Q: What does GGA-PBEsol give for RuCo2NiSi8 (No. 10) (-3.6% biaxial strain in the (100) plane, other dimensions held)?
A: The calculated band gap is 0.00 eV.

Q: What does HSE06@PBE give for GaAl3O6 (No. 155) (R32 order with 38% unlike pairs)?
A: The calculated band gap is 6.42 eV.
When GaAl3O6 (alloy, R-3c) is measured, the band gap is 7.88 eV (film, XPS energy-loss onset).

Task: estimate the HSE result for Sn2SSe (Pmn21).
Answer: calculated band gap 1.07 eV

Q: What does HSE06@PBE give for InGaAlP3 (P3m1) (+1% biaxial strain in the (10-10) plane)?
A: The calculated band gap is 1.87 eV.

Task: estimate the r²SCAN result for SnC7 (No. 215).
Answer: calculated band gap 1.61 eV

Q: What does HSE06@PBE give for MgZn3S2Se2 (No. 156) (at 8 GPa)?
A: The calculated band gap is 3.31 eV.

Task: estimate the LAK result for Ca2PbF6 (No. 164).
Answer: calculated band gap 5.17 eV

Task: estimate the HSE06@PBE result for a 2D sheet of SnGeS2.
Answer: calculated band gap 1.45 eV

Q: What does B3LYP give for Cd2HgS3 (P3m1)?
A: The calculated band gap is 1.57 eV.

Q: What does GGA-PBEsol give for CoB (cobalt monoboride) (No. 63) (+1.2% uniaxial strain along [100])?
A: The calculated band gap is 0.00 eV.
Experiment gives unstrained CoB (Pnma) a band gap of 0 eV (a metal, no gap).

Q: What does HSE give for hexagonal GST225?
A: The calculated band gap is 0.43 eV.
As measured, Ge2Sb2Te5 (P-3m1) has an optical gap of 0.5 eV (hexagonal).

Q: What does GGA-PBEsol give for ZrNb5N6 (No. 155) (at 6 GPa)?
A: The calculated band gap is 0.00 eV.